Computed values

| compound | space group | method | calculated direct band gap [eV] | measured |
|---|---|---|---|---|
| SnZrBa$_2$O$_6$ | P4/mmm | PBE0 | 6.043 | BaZr0.5Sn0.5O3 (alloy, Pm-3m): band gap = 4.2 eV (UV-vis diffuse reflectance at room temperature) |